TiV2Ru (space group F-43m), (110) surface, 6.4 Å film by HSE06 → calculated electronic band gap 0.0 eV
CoTa4P (space group P4/mcc) by HSE06 → calculated electronic band gap 0.0 eV
CaCo2P2 (space group P4/nmm), (100) surface, 15.4 Å film by HISS → calculated electronic band gap 0.0 eV
NbWSe4 (space group Pm) by PBEsol+DMFT → calculated electronic band gap 0.0 eV
Al4V5 (space group I4/mmm), (110) surface, 6.1 Å slab by HISS → calculated electronic band gap 0.0 eV
K2PdH3Cl (space group Amm2) by HSE06 → calculated electronic band gap 3.6 eV
KCNS, (010) thin film, thickness ≈ 13 Å, Se substituted for the outermost S by HSE06@PBE → calculated electronic band gap 5.1 eV
Pt8Ba4As3P (space group C222) by OFR2 → calculated electronic band gap 0.0 eV
AlHf3N (space group Cmcm) by PBEsol → calculated electronic band gap 0.0 eV
Al2B4N5P (space group R3) by LDA → calculated electronic band gap 1.6 eV
Si5CGe4 (space group I-4) by TASK → calculated electronic band gap 1.1 eV
MoSi2 (space group Pnma), (001) surface, 4.2 Å film by HISS → calculated electronic band gap 0.0 eV
RuTa2 (space group P4/mmm) by HISS+SOC → calculated electronic band gap 0.0 eV
BeCd4STe4 (space group Cm) by r²SCAN0 → calculated electronic band gap 2.2 eV
KNO2 (space group P21/c), (010) surface, 4.8 Å film by HSEsol → calculated electronic band gap 4.7 eV
In2PdZr (space group Cmcm), (001) surface, 3.5 Å slab by HSE06 → calculated electronic band gap 0.0 eV
PdRh4Ta5 (space group P4/mmm), (101) surface, 5.6 Å slab by HSE06 → calculated electronic band gap 0.0 eV
YSc2Ti3Pt3 (space group Amm2) by HSE06 → calculated electronic band gap 0.0 eV
AmOCl (space group P4/nmm), (100) surface, 5.9 Å slab by HSEsol (remark: doubtful) → calculated electronic band gap 2.0 eV
cubic K2GeF6, (110) surface, 8.7 Å slab by WC → calculated electronic band gap 6.3 eV
CoFeMn2 (space group I-4m2), (100) surface, 3.5 Å slab by r2SCAN → calculated electronic band gap 0.0 eV
Ti5S4 (space group I4/m), (110) surface, 19.7 Å film by MS1 → calculated electronic band gap 0.0 eV
ZrSSe (space group P2/m), 2D slab, 4-layer stack by HISS → calculated electronic band gap 1.5 eV; vs experiment: bulk ZrSSe (alloy, P-3m1): band gap = 1.32 eV (optical absorption)
Al5In (space group P4/mmm), (110) surface, 6.3 Å slab by LDA → calculated electronic band gap 0.0 eV
BiHgRbBr6 (space group P312) by r2SCAN → calculated electronic band gap 2.8 eV
CoTiP (space group Pnma), (010) surface, 3.5 Å slab by HSE06 → calculated electronic band gap 0.0 eV
AgRh2Zr2 (space group P4/mbm), (100) surface, 11.2 Å slab by r²SCAN+SOC → calculated electronic band gap 0.0 eV
Sn4Pt2Ir (space group R-3m) by HSEsol → calculated electronic band gap 0.0 eV
BiKO2 (space group C2/c), (100) surface, 9.6 Å slab by TPSS → calculated electronic band gap 2.3 eV
SrVO3 (space group P21/m), (010) surface, 4.0 Å film by PBEsol+DMFT → calculated electronic band gap 0.9 eV
CsIBr2 (space group R-3m), (10-10) surface, 3.7 Å slab by HSE12 (remark: doubtful: a label or description may not fit the structure that was computed) → calculated electronic band gap 4.1 eV
SnCl2 (space group C2/m), 2D slab, 1-layer slab by HSE06 → calculated electronic band gap 3.1 eV; vs experiment: bulk SnCl2 (Pnma): band gap = 3.9 eV